Simulation summary

TiGe2 [Cmcm] | optB88-vdW | V/N: 17.0 Å^3/atom [experiment: TiGe2 (Fddd): volume = 15.97 Å³/atom (diffraction)]
Mg2CdPb [#25], (100)-plane biaxial strain: -2% | MACE-MPA-0 (machine-learned potential) | V/N: 24.1 Å^3/atom